DFT results

sulvanite VCu₃S₄ (P4̄3m) by HSEsol (remark: the highest of several) => longitudinal optical phonon frequency at the Γ point 484 cm^-1
AlB2-type CrB₂ (P6/mmm) by rVV10 => longitudinal sound speed 9.82 km/s, transverse speed of sound 5.96 km/s, Debye temperature 986 K [measured: Debye temperature = 726 K]
gamma-AlTi by vdW-DF3-opt2 => bulk modulus B_0 118 GPa [measured: AlTi (γ, P4/mmm): bulk modulus = 111 GPa]
cubic SnZrPd₂ (Fm3̄m) by optB88-vdW => atomic volume 18 Å³ per atom
rock-salt LaTe by HSE06 => ΔE_f -1.8 eV atom⁻¹ [measured: formation enthalpy = -279.2 kJ/mol (298 K, Knudsen effusion mass spectrometry)]
Cd2SiO4 (Fddd) by BEEF-vdW => single-crystal elastic constant C33 243 GPa, single-crystal elastic constant C44 22.6 GPa, single-crystal elastic constant C66 36.6 GPa
ferroelectric NbLiO₃ (R3c) by r²SCAN0 => electronic contribution to the dielectric constant 4.31 [measured: electronic permittivity = 4.5 (single crystal, at 1060 nm, square of refractive index at 1.06 um)]
GaN by PBE0 => calculated electronic band gap 3.9 eV [measured: band gap = 3.4 eV (bulk)]
AlB2-type VB₂ by vdW-DF3-opt2 => single-crystal elastic constant C33 494 GPa, single-crystal elastic constant C44 231 GPa, single-crystal elastic constant C66 284 GPa
LiGaO2 (Pna21) by r²SCANh => atomic volume 11 Å³ per atom [measured: volume = 10.75 Å³/atom (diffraction)]
CdCl2-type NiI2 (R-3m) by optB88-vdW => calculated electronic band gap 0.3 eV [measured: band gap = 1.7 eV (charge-transfer gap)]
tetragonal Au₂Y (I4/mmm) by optB86b-vdW => a-axis lattice constant 3.711 angstrom, c lattice constant 8.999 angstrom [measured: a = 3.691, c = 8.959 Å (MoSi2 type)]
1T-TiS₂ by RPBE (remark: it relaxed far from the starting structure) => atomic volume 27 Å³ per atom [measured: volume = 19.14 Å³/atom (diffraction)]
InCl3 (C2/m) by HSE06 => calculated direct band gap 5.20 eV
tetragonal Th₃Si₂ (P4/mbm) by BLYP => net magnetization 0.0 μB/atom
α-Gd by r²SCAN+D4 => isotropic modulus of rigidity 25.8 GPa, Young's modulus (isotropic average) 63.3 GPa, ν (polycrystalline) 0.225, single-crystal elastic constant C11 76.9 GPa, single-crystal elastic constant C12 26.6 GPa, single-crystal elastic constant C13 14.8 GPa [measured: shear modulus = 23.3 GPa (polycrystal, 300 K), Young's modulus = 54.8 GPa (hexagonal), Poisson's ratio = 0.259 (polycrystal, 295 K), C11 = 66.67 GPa (hexagonal, single crystal, 298 K), C12 = 24.99 GPa (hexagonal, single crystal, 298 K), C13 = 20.7 GPa (single crystal)]
tetragonal Cd₁₂Ge₁₇B₈O₅₈ (P4̄) by PBEsol => ΔE_f -1.8 eV atom⁻¹
magnesite (MgCO3) (R-3c) by PBEsol => bulk modulus B_0 111 GPa [measured: bulk modulus = 103 GPa (magnesite)]
hexagonal Fe₂P (P6̄2m) by rev-vdW-DF2 => Fe spin magnetic moment m_s 2.13 μB [measured: ordered moment = 2.2 μB (for Fe, the largest, at the site with five P neighbours, by neutron diffraction)]
CuInTe2 (I-42d) by revTPSS => isotropic modulus of rigidity 19.7 GPa, Young's modulus (isotropic average) 52.0 GPa, ν (polycrystalline) 0.319, single-crystal elastic constant C11 64.4 GPa, single-crystal elastic constant C12 40.0 GPa, single-crystal elastic constant C13 39.6 GPa [measured: Young's modulus = 64 GPa (chalcopyrite, ultrasound), Poisson's ratio = 0.313]
GaAs by LDA => bulk modulus B_0 74 GPa [measured: bulk modulus = 75.4 GPa (single crystal, 298 K, from single-crystal elastic constants)]
hexagonal Na₂O₂ (P6̄2m) by RPBE => atomic volume 14 Å³ per atom [measured: volume = 12.40 Å³/atom (diffraction)]
γ-InSe (R3m) by PBE => a-axis lattice constant 4.087 angstrom, c lattice constant 27.873 angstrom [measured: a = 4.005, c = 24.96 Å (rhombohedral, X-ray diffraction)]
AlB2-type TaB₂ by r²SCANh => ΔE_f -0.7 eV atom⁻¹ [measured: formation enthalpy = -50 kcal/mol (298 K)]
monoclinic LuCd₄O₁₀B₃ (Cm) by MS2 => ΔE_f -2.0 eV atom⁻¹
ceria (CeO₂), geometry optimized with r2SCAN by B3LYP => calculated direct band gap 3.91 eV [measured: smallest direct gap = 3.27 eV (cubic fluorite, powder, UV-vis absorption)]
triclinic Ag₂KSbS₃ (P1̄) by PBEsol => atomic volume 24 Å³ per atom [measured: volume = 24.70 Å³/atom (293 K, diffraction)]
orthorhombic Mn₂BiO₅ (Pbam) by HSE06 => bulk modulus B_0 140 GPa [measured: bulk modulus = 138 GPa (synchrotron powder XRD in diamond anvil cell)]
tetragonal spinel NbZnLiO₄ (P4₃22) by PBEsol => ε_s 17 [measured: static permittivity = 14.6 (powder, microwave resonance at 8.7 GHz)]
tetragonal CuLaOSe (P4/nmm), geometry optimized with r2SCAN by PBE0 => calculated direct band gap 3.41 eV [measured: band gap = 2.8 eV (powder, diffuse reflectance absorption edge)]
rock-salt NbC by PBE => ΔE_f -0.5 eV atom⁻¹ [measured: formation enthalpy = -138.9 kJ/mol (298 K)]
LiGdF4 (I41/a) by vdW-DF2 => atomic volume 13 Å³ per atom